formula; symmetry; system; measured; method; remark; result
Ba2PtCuSb2; P-6m2; Ge substituting for Sb (next to 3 Pt), 1 in 8; -; r2SCAN; -; "unit-cell parameter a 4.537 Å; lattice parameter c 9.812 Å; avg. dopant–NN distance (3 neighbors) 2.448 Å; relative change in volume per atom -1.671 %"
triclinic Hf3Sb; P1, #1; Bi substituting for Sb, 1-in-8 replacement; -; r2SCAN; -; "unit-cell parameter a 5.680 Å; unit-cell edge length b 8.418 Å; lattice parameter c 8.429 Å; avg. dopant–NN distance (9 neighbors) 2.986 Å; relative change in volume per atom 0.543 %"
tetragonal TiS2; I41/amd, #141; Mo substituting for Ti, 1-in-8 replacement; -; r2SCAN; -; "unit-cell parameter a 6.918 Å; lattice parameter c 9.758 Å; avg. dopant–NN distance (6 neighbors) 2.420 Å; relative change in volume per atom -1.098 %"
tetragonal NdCrO4; I41/amd, #141; -; a = 7.266, c = 6.358 Å (diffraction); PBEsol; -; "unit-cell parameter a 7.246 Å; lattice parameter c 6.304 Å; density 5.223 g/cm3; mean nearest-neighbour distance 1.805 Å; shortest interatomic distance 1.691 Å"
1:2 ordered perovskite Ba3CaTa2O9; -; S substituting for O (next to 1 Ta), 3.7% S-doped; -; HSE06; -; "unit-cell parameter a 5.971 Å; lattice parameter c 7.387 Å; ⟨d_NN⟩ at the dopant site 2.392 Å; relative change in volume per atom 2.842 %"
HgZnTe2; P3m1; Sb substituting for Te (next to 4 Hg), 1 in 16; -; r2SCAN; -; "unit-cell parameter a 4.447 Å; lattice parameter c 14.86 Å; avg. dopant–NN distance (4 neighbors) 2.710 Å; relative change in volume per atom -0.567 %"
W3Ga; Pm-3n; -; -; r2SCAN; -; unit-cell parameter a 4.972 Å
monoclinic ordered Mg0.25Zn0.75Se0.25Te0.75; Cm, #8; -; -; HSE06; -; "unit-cell parameter a 15.99 Å; unit-cell edge length b 4.311 Å; lattice parameter c 7.482 Å; density 4.957 g/cm3; mean nearest-neighbour distance 2.589 Å; lattice parameter β (conventional cell) 117.6 deg"
monoclinic In5Ga2As3Sb4; Cm, #8; Ge substituting for Ga (next to 1 As and 3 Sb), 1-in-6 replacement; -; r2SCAN; -; "unit-cell parameter a 7.683 Å; unit-cell edge length b 4.438 Å; lattice parameter c 25.39 Å; avg. dopant–NN distance (4 neighbors) 2.670 Å; relative change in volume per atom 0.609 %"
orthorhombic RuAl2; Fddd, #70; Mn substituting for Ru, 1-in-16 replacement; -; r2SCAN; -; "unit-cell parameter a 4.692 Å; unit-cell edge length b 7.966 Å; lattice parameter c 8.796 Å; avg. dopant–NN distance (10 neighbors) 2.602 Å; relative change in volume per atom -0.330 %"
tetragonal ordered ZrSiTe0.5Se0.5; P4mm, #99; As substituting for Si, 1-in-8 replacement; -; r2SCAN; -; "unit-cell parameter a 3.635 Å; lattice parameter c 9.712 Å; avg. dopant–NN distance (8 neighbors) 2.723 Å; relative change in volume per atom 2.318 %"
SnSe; P21/m; -; SnSe (orthorhombic, Pnma): density 6.179 g/cm³ (300 K); rev-vdW-DF2; -; "unit-cell parameter a 4.267 Å; unit-cell edge length b 4.267 Å; lattice parameter c 6.246 Å; density 6.139 g/cm3; mean nearest-neighbour distance 2.737 Å; mean separation ⟨d⟩ between selenium and its 5 closest neighbors 2.967 Å"
orthorhombic ordered In0.75Ga0.25As0.5P0.5; Pmm2, #25; -; -; r2SCAN; -; "unit-cell parameter a 4.165 Å; unit-cell edge length b 4.154 Å; lattice parameter c 11.84 Å; density 5.074 g/cm3; mean nearest-neighbour distance 2.530 Å; mean separation ⟨d⟩ between phosphorus and its 4 closest neighbors 2.526 Å"
CaGeTe2; R-3m; -; -; r2SCAN; -; "unit-cell parameter a 4.372 Å; lattice parameter c 21.70 Å"
trigonal Ge6SSe3Te2; P3m1, #156; Bi substituting for Te (site 2 of 2), 1-in-6 replacement; -; r2SCAN; -; "unit-cell parameter a 3.967 Å; lattice parameter c 21.82 Å; avg. dopant–NN distance (6 neighbors) 2.997 Å; relative change in volume per atom 0.785 %"
hexagonal Ta6Ga5; P63/mmc, #194; Cd substituting for Ga (next to 8 Ta), 1-in-20 replacement; -; r2SCAN; -; "unit-cell parameter a 8.907 Å; lattice parameter c 5.466 Å; avg. dopant–NN distance (8 neighbors) 2.847 Å; relative change in volume per atom 0.720 %"
Au8CuIn2; Immm; -; -; r2SCAN; -; "unit-cell parameter a 3.916 Å; unit-cell edge length b 8.492 Å; lattice parameter c 12.19 Å"
orthorhombic ordered Mg0.25Cd0.25Zn0.5O; Pmm2, #25; -; -; r2SCAN; -; "unit-cell parameter a 3.297 Å; unit-cell edge length b 6.682 Å; lattice parameter c 4.635 Å"
tetragonal Fr2VOF5; I4mm, #107; S substituting for O, 1-in-4 replacement; -; r2SCAN; -; "unit-cell parameter a 6.554 Å; lattice parameter c 9.243 Å; ⟨d_NN⟩ at the dopant site 2.096 Å; relative change in volume per atom 2.605 %"
cubic Au12Ge; Im-3, #204; Ga substituting for Au, 1-in-24 replacement; -; r2SCAN; -; "unit-cell parameter a 7.741 Å; avg. dopant–NN distance (11 neighbors) 2.913 Å; relative change in volume per atom -0.286 %"
Fe3Ge; Pm-3m; -; a = 3.66 Å (cubic L1_2 (ε1)); PBEsol; -; unit-cell parameter a 3.597 Å
rhombohedral Mg2Co3CuO8; R3m, #160; -; -; r2SCAN; -; "unit-cell parameter a 5.703 Å; lattice parameter c 14.29 Å"
tetragonal Pd2CuSn; P4/mmm, #123; -; -; r2SCAN; -; "unit-cell parameter a 3.975 Å; lattice parameter c 7.801 Å"
rhombohedral ordered Mg0.25Cd0.25Hg0.5Te; R3m, #160; -; -; r2SCAN; -; "unit-cell parameter a 4.633 Å; lattice parameter c 45.19 Å"
Ag7Cu3; P4/mmm; -; -; r2SCAN; -; "unit-cell parameter a 2.880 Å; lattice parameter c 18.73 Å; density 10.10 g/cm3; mean nearest-neighbour distance 2.715 Å; shortest interatomic distance 2.458 Å"
monoclinic CuNCO; P21/m, #11; -; -; rev-vdW-DF2; doubtful; "unit-cell parameter a 4.190 Å; unit-cell edge length b 5.019 Å"
La6ZnBi2; P-62m; -; -; r2SCAN; -; "unit-cell parameter a 8.726 Å; lattice parameter c 4.532 Å"
B2 CoAl; -; As substituting for Al, 1-in-16 replacement; -; PBEsol; -; "unit-cell parameter a 2.826 Å; avg. dopant–NN distance (8 neighbors) 2.402 Å; relative change in volume per atom 0.396 %"
triclinic In5AlAs2Sb4; P1, #1; Te substituting for Sb (site 2 of 4), 1-in-12 replacement; -; r2SCAN; -; "unit-cell parameter a 4.493 Å; unit-cell edge length b 9.004 Å; lattice parameter c 10.08 Å; avg. dopant–NN distance (4 neighbors) 2.904 Å; relative change in volume per atom 0.845 %"
hexagonal Na3Ca3AlAs4; P63mc, #186; P substituting for As (4-fold site), 1-in-16 replacement; -; r2SCAN; -; "unit-cell parameter a 9.384 Å; lattice parameter c 7.176 Å; ⟨d_NN⟩ at the dopant site 2.421 Å; relative change in volume per atom -0.396 %"
Ti4RuNi3; P4/mmm; Mo substituting for Ru, 1 in 4; -; r2SCAN; -; "unit-cell parameter a 4.275 Å; lattice parameter c 5.995 Å; avg. dopant–NN distance (8 neighbors) 2.624 Å; relative change in volume per atom 0.458 %"
MoPt2-type WPt2; -; Bi substituting for W, 1-in-9 replacement; -; r2SCAN; -; "unit-cell parameter a 2.795 Å; unit-cell edge length b 3.984 Å; lattice parameter c 8.362 Å; avg. dopant–NN distance (12 neighbors) 2.864 Å; relative change in volume per atom 2.328 %"